Calculated properties

[DFT (r2SCAN)] ZrZn2Al (P4/mmm): rigidity modulus = 77.5 GPa, Young's modulus E = 188 GPa, Poisson's ratio ν = 0.21, density ρ = 6.26 g/cm3, B = 110 GPa, universal anisotropy index A^U = 0.13
[DFT (r2SCAN)] TaPd6Sb (P4/mmm) (remark: metallic, and in good metals electrons carry most of the heat): electronic contribution to the thermal conductivity at 300 K (Wiedemann–Franz law) = 21 W/mK, B/G = 3.14, longitudinal sound velocity = 4.54 km s⁻¹, S-wave velocity VS = 2.15 km s⁻¹, average elastic wave velocity vm = 2.42 km s⁻¹, Debye temperature θD = 287 K, minimum phonon thermal conductivity = 0.78 W/mK
[DFT (r2SCAN)] Rb4K2In2O5 (C2/m): heat of formation = -1.4 eV atom⁻¹
[DFT (r2SCAN)] Sc2Ni5GaB2 (P4/mbm): reflectance (λ = 450 nm) = 41 %, reflectance (λ = 550 nm) = 45 %, reflectance (λ = 633 nm) = 49 %, reflectance (λ = 650 nm) = 49 %
[r²SCAN+rVV10] BaPb4S5 (Immm): n(Ba 5p) per atom summed over filled states = 6.0, mean energy of the filled barium 5p states measured from the valence band edge = -12.44 eV, n(Pb 6s) per atom summed over filled states = 1.9, mean energy of the filled lead 6s states measured from the valence band edge = -7.15 eV, n(Pb 6p) per atom summed over filled states = 1.5, n(S 3p) per atom summed over filled states = 4.8
[r²SCAN+U] SrFeCr2O8 (C2/m): rigidity modulus = 21.2 GPa, Young's modulus E = 57.9 GPa, Poisson's ratio ν = 0.36, density ρ = 3.56 g/cm3, B = 68.6 GPa, universal anisotropy index A^U = 2.3
[r²SCAN+rVV10] AmIBr (Pnma): average electron effective mass = 0.49 m_0
[DFT (r2SCAN)] Y3O2F5 (Pnma): B/G = 2.10, longitudinal sound velocity = 5.95 km s⁻¹, S-wave velocity VS = 3.21 km s⁻¹, average elastic wave velocity vm = 3.59 km s⁻¹, Debye temperature θD = 454 K, minimum phonon thermal conductivity = 1.2 W/mK
[r²SCAN+rVV10] TaRuSe4 (Pmn21): normalized volume derivative of the magnetic moment, (V/M)(dM/dV) = 0.64, B = 33.8 GPa
[DFT (r2SCAN)] Ra2SrOsO6 (I4/m): net magnetization = 0.0 μ_B/atom
[DFT (r2SCAN)] Cu4Au3Ge (P4/mmm): volume-normalized absorption cross section of a small nanosphere in water (400–700 nm) = 21 μm²/μm³, volume-normalized absorption cross section of a small nanosphere in water (700–1350 nm) = 2.0 μm²/μm³
[r²SCAN+rVV10] La3GaSb (P21/m): normalized volume derivative of the magnetic moment, (V/M)(dM/dV) = 1.60, B = 48.0 GPa
[DFT (r2SCAN)] FePd12Ga3 (P4/mmm): n(Fe 3d) per atom summed over filled states = 6.3, Fe 3d-band center vs. EF (occupied states) = -4.03 eV, n(Pd 4d) per atom summed over filled states = 9.3, Pd 4d-band center vs. EF (occupied states) = -2.77 eV, n(Ga 4s) per atom summed over filled states = 1.2, Ga 4s-band center vs. EF (occupied states) = -6.46 eV
[r²SCAN shifted to the HSE06 gap] BaF3 (P21/m): RI at 589 nm (along b) = 1.53, refractive index (589 nm, 31° from c) = 1.54, 589 nm refractive index along an indicatrix axis inclined at 36° to a = 2.22
[DFT (r2SCAN)] Ba2SrY2Cu2PtO10 (C2/m): bulk modulus = 115 GPa
[r²SCAN+U] Li2CrP2O7 (P21): width of the fully spin-polarized energy window below the VBM = 2.62 eV, opposite-spin conduction band edge above the CBM = 0.75 eV
[DFT (r2SCAN)] Ta5VSb2 (P-4m2): bare conduction-electron plasma energy Ep = 2.37 eV, lowest plasmon energy = 20.64 eV, solar absorptivity of the opaque material = 42 %, fraction of daylight transmitted by a 10-nm-thick film = 16 %, width of the photon-energy range with hyperbolic dispersion = 0.00 eV, average interband contribution to Im(ε) in the 800–2500 nm range = 43
[r²SCAN+rVV10] CdTe (Pnma): heat of formation = -0.4 eV atom⁻¹; vs lab value: CdTe (zincblende, F-43m): formation enthalpy -22.1 kcal/mol
[r²SCAN+rVV10] Rb2Na2ThS4 (C2/m): effective electron mass in the b direction = 0.67 m_0, electron effective mass me* along the c direction = 0.79 m_0
[hybrid DFT (HSE06)] lithium iodide (P63mc): calculated smallest direct gap = 5.48 eV, calculated Eg^SOC = 5.12 eV, calculated direct gap Eg,dir with spin-orbit coupling included = 5.12 eV; vs lab value: LiI (P63mc): optical gap 6.12 eV (film, exciton spectrum)
[DFT (r2SCAN)] Mg3Ag7Ga2 (I4/mmm): average atomic basin volume of magnesium from Bader analysis = 6.0 Å³, average atomic basin volume of silver from Bader analysis = 21.6 Å³, average atomic basin volume of gallium from Bader analysis = 18.9 Å³
[r²SCAN shifted to the HSE06 gap] strontium nitride (C2/m): calculated absorption threshold measured from the band-gap energy = 0.71 eV, energy at which direct absorption first reaches 10 per micrometre = 2.61 eV, direct absorption coefficient at 589 nm = 0.11 per μm, ideal solar cell efficiency for a 0.5 μm thick absorber with direct absorption only = 11.5 %
[r²SCAN+U] Bi2V3(PO4)6 (P1): effective density of states in the valence band at 300 K = 1.2e+21 per cm³, separation of the two highest valence bands in the VBM spin channel = 0.01 eV, absolute VBM↑–VBM↓ separation = 1.11 eV
[r²SCAN+rVV10 shifted to the HSE06 gap] AgBiP2S6 (P-1): real part of the refractive index at 589 nm with the electric field 43° off the b axis = 2.91, 589 nm refractive index along an indicatrix axis inclined at 20° to a = 3.09, refractive index (589 nm, 49° from c) = 3.11